{"formula": "AlBP2", "sg": "R3m", "case": "at p = 8 GPa", "xc": "WC", "average volume per atom [Å^3/atom]": 15}
{"formula": "ordered ScTe0.5S0.5", "sg": "P63/mmc", "case": "(0001) in-plane biaxial strain of -2.4%", "xc": "r2SCAN", "average volume per atom [Å^3/atom]": 20}
{"formula": "TaNbW2C2", "sg": "P3m1", "xc": "PBEsol", "average volume per atom [Å^3/atom]": 13}
{"formula": "IrKS2", "sg": "R3m", "case": "+3% uniaxial strain parallel to [0001]", "xc": "HSE06", "average volume per atom [Å^3/atom]": 20}
{"formula": "AgAuZr2", "sg": "P4/mmm", "xc": "LDA", "average volume per atom [Å^3/atom]": 18}
{"formula": "Cu2GeSe2Te", "sg": "Imm2", "xc": "r²SCAN+SOC", "average volume per atom [Å^3/atom]": 23}
{"formula": "PbSiO3", "sg": "Pm-3m", "case": "(001) in-plane biaxial strain of -3%", "xc": "rMS-RPBEl", "average volume per atom [Å^3/atom]": 10, "measured": "unstrained PbSiO3 (P2/c): volume 14.93 Å³/atom (diffraction)"}
{"formula": "CaIn2O4", "sg": "Fd-3m", "xc": "r2SCAN", "average volume per atom [Å^3/atom]": 14}
{"formula": "ZnNaRbF6", "sg": "P312", "xc": "PBEsol", "average volume per atom [Å^3/atom]": 18}
{"formula": "Hf2Ga2O7", "sg": "C2/m", "xc": "HSE06", "average volume per atom [Å^3/atom]": 13}
{"formula": "AlIn2SbAs2", "sg": "P3m1", "xc": "PBEsol", "average volume per atom [Å^3/atom]": 28}
{"formula": "CsO", "sg": "Cmce", "case": "+2.25% uniaxial strain parallel to [010]", "xc": "GAM", "average volume per atom [Å^3/atom]": 29, "measured": "unstrained CsO (Immm): volume 26.11 Å³/atom (diffraction)"}
{"formula": "In2Te", "sg": "C2/m", "case": "-3% biaxial strain in the (001) plane", "xc": "SOGGA", "average volume per atom [Å^3/atom]": 28}
{"formula": "SrMn2As2", "sg": "P-3m1", "xc": "HISS", "remark": "not the ground state; doubtful: it relaxed to a cell whose proportions differ from the given one's by over 8%", "average volume per atom [Å^3/atom]": 25}
{"formula": "PbCd3Se3Te", "sg": "Pmm2", "case": "-1.5% biaxial strain in the (010) plane", "xc": "MACE-MPA-0+D3(BJ) (machine-learned potential)", "average volume per atom [Å^3/atom]": 33}
{"formula": "Ti4Cr", "sg": "I4/m", "case": "+3% biaxial strain in the (001) plane", "xc": "AM05", "average volume per atom [Å^3/atom]": 16}